DFT results

formula	space group	case	experiment	theory	remark	volume [Å³ per atom]
ScSi2	Cmcm	-	ScSi2 (P6/mmm): volume = 14.97 Å³/atom (diffraction)	CHGNet 0.3.0 (machine-learned potential)	doubtful: it relaxed to a cell whose proportions differ from the given one's by over 8%	17.3
Bi3S3O2	I4/mmm	-	volume = 20.31 Å³/atom (diffraction)	rVV10	-	21.6
TaPt2Ni	I4/mmm	-	-	SevenNet-l3i5 (machine-learned potential)	-	15.0
Sn3Ge2SiN8	R3m	at 6 GPa	-	r2SCAN	-	10.9
Na3BiS4	I-42m	-	-	r2SCAN	-	29.7
Ag2CaLa	Fm-3m	-	-	PET-OMAD-S (machine-learned potential)	-	25.8
HgO8W2Zn3	P1	under uniaxial strain of -2.4% in the [001] direction	-	PBEsol	-	13.7
AsBa2NSr	P4/mmm	-	-	PBEsol	-	29.0
MoTaW2	Immm	under 4 GPa	-	r2SCAN+D3(BJ)-ATM+SOC	-	15.9
CGaTi3	Pm-3m	-	-	BEEF-vdW	-	14.4
F6MoNaTl2	Fm-3m	ε_biax = +2% in the (111) plane	unstrained F6MoNaTl2 (Fm-3m): volume = 16.17 Å³/atom (diffraction)	r2SCAN+rVV10	-	15.8
Ni5Ta	P-62m	under uniaxial strain of -1.5% in the [0001] direction	-	r2SCAN	-	11.4
Be4Si3CN8	C2	-3.6% uniaxial strain along [001]	-	r2SCAN	-	7.9
IrRhAl2	Fm-3m	-	-	HISS	-	13.0
NbMo3Al4	Pm	-	-	HSE12+SOC	-	15.4
Ga4InP4Sb	R3m	-	-	PET-OMAD-S (machine-learned potential)	-	22.5
AlHf4N4	I4/m	-	-	PET-OMat-S (machine-learned potential)	-	12.5
Cd3S2Se2Zn	R3m	-	-	r2SCAN	-	20.6
RhRuZnZr	F-43m	-	-	HSEsol	-	14.9
Lu3O8Y	Cm	-	-	HSE06	-	12.4
Ru2Si3	P63/mmc	-	Ru2Si3 (P-4c2): volume = 13.47 Å³/atom (diffraction)	PBEsol	-	14.6
LuRb2S4Sc	P2/m	-	-	r2SCAN	-	25.3
B2HgN8Si8	P-3m1	-	-	r2SCAN+D3(BJ)-ATM	-	18.8
Cd2O3Zn	Cc	-	-	r2SCAN	-	14.6